Simulation summary

Q: What does r²SCAN give for Li<sub>2</sub>AuCd (space group Fm-3m, No. 225)?
A: The near-Fermi-level density of states (DOS, window half-width ≈ 0.4 eV) is 0.281 states/eV per atom.

Q: What does r²SCAN give for a neutral Pb vacancy (next to 2 Se and 4 Te) in Pb2SeTe (space group P4mm) (32-atom cell)?
A: The average outward breathing displacement of the defect's nearest neighbours is 0.029 Å and the largest atomic shift in the host crystal is 0.249 Å.

Q: What does PBE+D3(BJ) give for a sheet of NbMoS<sub>4</sub> (space group C2/m, No. 12) (layer count 1)?
A: The near-Fermi-level density of states (DOS, window half-width ≈ 0.2 eV) is 0.521 states/eV per atom.

Q: What does PET-OMat-S (machine-learned potential) give for the (0001) surface of C40 NbSi2 (space group P6422) (6.6 Å film)?
A: The E<sub>surf</sub> is 1.88 J/m^2.

Q: What does GGA-PBE give for Mg substituting for Li in LiPd7 (space group Fm-3m) (1 in 4) (remark: doubtful: it includes the strain energy of another functional's geometry)?
A: The substitution energy E<sub>sub</sub> is -0.82 eV.

Task: estimate the GGA-PBEsol result for antifluorite Mg2Ge (space group Fm-3m).
Answer: cell parameter a 6.360 Å
In experiments on Mg2Ge (Fm-3m), a = 6.38 Å (300 K).

Q: What does GGA-PBEsol give for the (11-20) surface of AuCoAs2 (space group P-3m1) (7.7 Å film)?
A: The workfunction is 4.96 eV.

Task: estimate the PET-MAD-S 1.6 (machine-learned potential) result for a sheet of ordered In<sub>0.5</sub>Ga<sub>0.5</sub>S.
Answer: highest phonon frequency at q = 0 for the cell used in the calculation 344.0 cm^-1 and ΔE<sub>mix</sub> vs. isostructural 2D GaS and 2D InS 16.31 meV atom⁻¹

Task: estimate the r²SCAN result for a sheet of ZrSSe (space group P6<sub>3</sub>mc, No. 186) (2L) (remark: doubtful).
Answer: electron affinity 5.66 eV

Task: estimate the GGA-PBE result for Hf2SnSiO8 (space group Immm).
Answer: conduction-band effective mass 0.38 m₀

Q: What does non-SCC DFTB+LJ (tight binding) give for a sheet of 3R-MoS2 (space group R3m) (3 layers)?
A: The conduction-band effective mass is 0.57 m₀.

Q: What does GGA-PBEsol give for P substituting for As in ThCr2Si2-type BaRu2As2 (space group I4/mmm) (1 in 10)?
A: The near-Fermi-level density of states (DOS, window half-width ≈ 0.4 eV) is 0.402 states/eV per atom.

Task: estimate the WC result for the (010) face of PtPdGe<sub>2</sub> (space group Pmc2<sub>1</sub>, No. 26) (12.5 Å thick film).
Answer: near-Fermi-level density of states (DOS, window half-width ≈ 0.2 eV) 0.495 states/eV per atom

Task: estimate the SevenNet-l3i5 (machine-learned potential) result for the (110) surface of TiRu2Cu (space group P4/mmm) (6.5 Å film).
Answer: E<sub>surf</sub> 2.31 J/m^2

Q: What does PET-OMat-S (machine-learned potential) give for Ti2GaAl (space group Pmmm)?
A: The shear modulus (VRH average) is 62.49 GPa and the polycrystalline Young's modulus (Hill) is 157.2 GPa.

Task: estimate the LDA result for the point defect P<sub>C</sub> in a sheet of carbon (C) (P doping level: 12.5%) (remark: doubtful).
Answer: M<sub>tot</sub> per cell 0.485 μB and maximum site-projected spin moment 0.058 μB

Q: What does r²SCAN give for disilicon carbide (Si<sub>2</sub>C) (space group C222<sub>1</sub>, No. 20)?
A: The near-Fermi-level density of states (DOS, window half-width ≈ 0.4 eV) is 0.048 states/eV per atom.

Task: estimate the PBE+D3(BJ) result for the point defect V<sub>Ta</sub><sup>×</sup> in TaMoSSe<sub>3</sub> (space group P3m1, No. 156) (24-atom supercell).
Answer: near-Fermi-level density of states (DOS, window half-width ≈ 0.4 eV) 0.251 states/eV per atom

Task: estimate the PET-OMAD-S (machine-learned potential) result for a neutral W vacancy in TaWSSe3 (space group P3m1) (24-atom cell, from the pure elements) (remark: doubtful: it includes the strain energy of another functional's geometry).
Answer: defect formation energy 4.98 eV

Q: What does GGA-PBE give for the (010) surface of TiPtSi2 (space group P21/m) (7.4 Å film) (remark: doubtful: it includes the strain energy of another functional's geometry)?
A: The E<sub>surf</sub> is 1.63 J/m^2.

Task: estimate the RPBE result for Li<sub>16</sub>Nb<sub>2</sub>N<sub>8</sub>O (space group R-3, No. 148) (remark: doubtful: it includes the strain energy of another functional's geometry).
Answer: formation energy -0.77 eV atom⁻¹

Task: estimate the GGA-PBE result for the point defect In<sub>Rh</sub> in rhodium dioxide (RhO<sub>2</sub>) (space group P4<sub>2</sub>/mnm, No. 136) (on 1 of 8 sublattice sites).
Answer: near-Fermi-level density of states (DOS, window half-width ≈ 0.4 eV) 0.592 states/eV per atom

Q: What does r2SCAN+D3(BJ) give for the (110) face of silver gallium telluride (AgGaTe<sub>2</sub>) (space group I-42d, No. 122) (4.5 Å thick film)?
A: The calculated band gap E<sub>g</sub> is 2.12 eV.
Experiment gives bulk AgGaTe2 (I-42d) a band gap of 1.15 eV.

Q: What does vdW-DF-cx give for the (11-20) face of barium hexafluorogermanate (BaGeF<sub>6</sub>) (space group R-3m, No. 166) (11.2 Å thick film)?
A: The ionization potential (IP) is 9.07 eV.

Q: What does r2SCAN+rVV10 give for the (001) facet of rubidium fluorosulfite (space group No. 11) (6.8 Å slab)?
A: The ionization potential (IP) is 6.60 eV.

Q: What does GGA-PBEsol give for a (110) film of RuRhAl<sub>2</sub> (ca. 10 Å thick, outermost aluminum exchanged for titanium)?
A: The near-Fermi-level density of states (DOS, window half-width ≈ 0.2 eV) is 0.652 states/eV per atom.

Q: What does GGA-PBEsol give for the (10-10) face of Lu<sub>4</sub>IrCuZn<sub>2</sub> (space group R-3m, No. 166) (4.1 Å thick film)?
A: The calculated band gap E<sub>g</sub> is 0.00 eV.

Task: estimate the r²SCAN result for the (110) face of zinc-blende Si<sub>0.5</sub>Ge<sub>0.5</sub> (space group F-43m, No. 216) (H-capped slab of thickness 11.8 Å).
Answer: calculated direct gap E<sub>g</sub>,dir 1.214 eV

Task: estimate the LDA result for SeS<sub>5</sub> (space group C2, No. 5).
Answer: mean atomic volume 21.4 Å³/atom

Task: estimate the PBE+D3(BJ) result for TaSe2 (space group P63/mmc).
Answer: mean atomic volume 20.9 Å³/atom
Measurements on TaSe2 (P63/mmc) find a volume of 21.58 Å³/atom (diffraction).

Task: estimate the GGA-PBE result for ordered Si<sub>0.25</sub>Ge<sub>0.75</sub> (space group P-4m2, No. 115).
Answer: mass density 4.476 g/cm3, mean distance to the closest neighbouring atom 2.446 Å, average distance between Ge and its 4 nearest neighbours 2.463 Å and average distance between Si and its 4 nearest neighbours 2.435 Å

Q: What does GGA-PBE give for ordered Ge<sub>0.5</sub>Si<sub>0.5</sub>S<sub>2</sub> (space group I-4, No. 82)?
A: The cell parameter a is 5.728 Å and the cell parameter along the c axis is 8.905 Å.